compound  space group  system  measured  method  remark  result
HfAg2  P6/mmm  -  -  DFT-HSE06  -  E$_{form}$ 0.07 eV atom⁻¹
Rb₂MoH₄Br₂  I4/mmm  -  -  DFT-r2SCAN  -  V/N 22.7 Å³/atom
Hf4S2Se5Te  P3m1  -  -  DFT (LDA)  -  DOS within ~0.4 eV of E$_F$ 0.186 states/eV per atom
trigonal barium titanium vanadium oxide (BaTiV$_2$O$_8$)  P$\bar{3}$m1  -  -  DFT-PBEsol  -  c$_{33}$ 101.8 GPa; c$_{44}$ 29.85 GPa; Poisson's ratio (Voigt–Reuss–Hill average) 0.308; longitudinal sound velocity v$_l$ (polycrystalline) 5.691 km/s; S-wave velocity of the polycrystalline material 2.996 km/s; elastic-constant Debye temperature T$_D$ 401.4 K
trigonal AlAsGeSe  P3m1  -  -  mTASK  -  calculated electronic band gap 2.09 eV
trigonal intermetallic ZnIr$_2$Sn$_2$  P$\bar{3}$m1  -  -  MS0  -  DOS within ~0.2 eV of E$_F$ 0.372 states/eV per atom
tetragonal ordered MgSe$_{0.4}$Te$_{0.6}$  I$\bar{4}$m2  -  -  DFT-HSE06  -  E$_{form}$ -1.18 eV atom⁻¹
Ge2BiInTe5  Cm  -  -  rev-vdW-DF2  -  E$_{form}$ -0.14 eV atom⁻¹
orthorhombic barium cadmium gold germanide (Ba$_2$Cd$_3$AuGe$_4$)  C222  -  -  DFT-HSE06  -  E$_{form}$ -0.43 eV atom⁻¹
trigonal In$_2$SSnTe$_2$  P3m1  -  -  DFT-PBEsol  -  DOS within ~0.2 eV of E$_F$ 0.474 states/eV per atom; polycrystalline shear modulus in the Voigt-Reuss-Hill approximation 12.24 GPa; Hill-averaged Young's modulus 33.52 GPa; c$_{11}$ 60.75 GPa; c$_{12}$ 31.26 GPa; c$_{13}$ 37.10 GPa
rhombohedral magnesium cadmium zinc sulfide (MgCdZn$_3$S$_5$)  R3m  -  -  DFT-PBEsol  -  static ε$_r$ 8.8
orthorhombic intermetallic La$_6$CuNi$_3$  Amm2  -  -  DFT-r2SCAN  -  average distance from Ni to its 8 nearest neighbors 3.061 Å
α-PbO2-type F$_2$Mg  -  -  F2Mg (P42/mnm): volume 10.73 Å³/atom (diffraction)  PET-MAD-S 1.6+D3(BJ) (machine-learned potential)  -  V/N 10.5 Å³/atom
cubic intermetallic MoCd$_4$  Im$\bar{3}$m  -  -  MACE-MPA-0 (machine-learned potential)  -  V/N 27.2 Å³/atom
orthorhombic tantalum titanium molybdenum phosphide (Ta$_2$TiMoP$_4$)  Pmm2  -  -  WC  -  DOS within ~0.2 eV of E$_F$ 0.246 states/eV per atom
2H-Se$_2$W  P6$_3$/mmc  [11$\bar{2}$0]–[0001] shear strain: +4.5%  -  PET-OMat-S+D3(BJ) (machine-learned potential)  -  energy relative to the unstrained structure 1.904 meV/atom; stress in shear 0.607 GPa
orthorhombic AlBiGaP  Pmm2  lattice fixed to that of GaAlPSb  -  DFT-HSE06  -  calculated electronic band gap 0.54 eV
hexagonal graphite (C)  -  [11$\bar{2}$0]–[0001] shear strain: +2.4%  -  r2SCAN+rVV10  -  energy relative to the unstrained structure 0.081 meV/atom; stress in shear 0.125 GPa
monoclinic magnesium niobium oxide (Mg$_2$NbO$_3$)  C2/m  -  -  DFT-r2SCAN  -  average distance from the Nb site to its 6 nearest neighbors 2.245 Å
rhombohedral lead mercury selenide (PbHgSe$_2$)  R3m  -  -  rVV10  -  lowest optical phonon frequency at Γ (imaginary shown as negative) 12.71 1/cm
trigonal GeSiSn  P3m1  -  -  revTPSS  -  DOS within ~0.2 eV of E$_F$ 0.035 states/eV per atom
BaMg2AgAl  I4mm  -  -  PET-OMat-S (machine-learned potential)  -  bulk modulus B$_0$ 32 GPa
rhombohedral titanium vanadium molybdenum selenide (TiV$_2$MoSe$_6$)  R3  -  -  revTPSS  doubtful  DOS within ~0.2 eV of E$_F$ 0.570 states/eV per atom; electron spin polarization in an energy window around E$_F$ 59.88 %; largest on-site spin moment 1.922 μB
monoclinic Be$_3$Se$_3$TeZn  Pm  -  -  HISS  -  electron effective mass 0.39 m0